First-principles data

- SnBaF₆ [Fm3̄m, no. 225]: r2SCAN ε_s 4.5
- Pb3SnSeTe3 [P4/mmm], +1% biaxial strain in the (001) plane: HISS+SOC atomic volume 32.8 A^3/atom
- W₃Al [P4/mmm, no. 123]: HSE06 E_f 0.17 eV/atom
- anatase-type ZrO₂ [I4₁/amd, no. 141], pressurized to 12 GPa: DD-RSH-CAM theoretical minimum direct band gap 7.290 eV [measured: ZrO2 (monoclinic, P21/c) at ambient pressure: smallest direct gap = 5.3 eV (electron energy loss spectroscopy)]
- VTiGeSi₃ [C2, no. 5]: PBEsol compression modulus 160 GPa
- CoFe₃Sc₆Mg₂ [I4mm, no. 107]: PET-OMat-S (machine-learned potential) G_H 35.67 GPa, Young's modulus (Voigt–Reuss–Hill average) 91.09 GPa, largest normal-mode wavenumber at the simulation cell's Brillouin-zone center 298.3 cm⁻¹, formation energy referenced to the P4/mmm phases of MgSc₃Co₂ and MgSc₃Fe₂ -7.179 meV/atom, Poisson's ratio from the Hill-averaged bulk and shear moduli 0.277, polycrystalline longitudinal elastic wave velocity v_l 5.258 km s⁻¹
- Al₄InP₃As₂ [I4̄m2, no. 119], cell parameters taken from InGa₄P₃As₂: HSE06 theoretical minimum direct band gap 1.897 eV
- RuRh [P-6m2]: HISS theoretical band-gap energy 0.00 eV
- NiPtRuW [I4̄m2, no. 119]: PBEsol c13 246.4 GPa, c33 465.7 GPa, c44 170.2 GPa, intraband plasma frequency ω_p (isotropic average) 4.655 eV, Drude plasma frequency for light polarized in the basal plane 4.464 eV, c-axis Drude plasma frequency 5.014 eV
- orthorhombic SiS2 [Ibam], -2.25% uniaxial strain along [010], other dimensions held: DD-PBE0 theoretical band-gap energy 4.40 eV
- ScK₃Cl₆ [R3̄, no. 148]: LDA θ_D from the mean sound velocity 176.4 K
- CaRbCsFI₃ [Imm2, no. 44]: r2SCAN E_f -2.35 eV/atom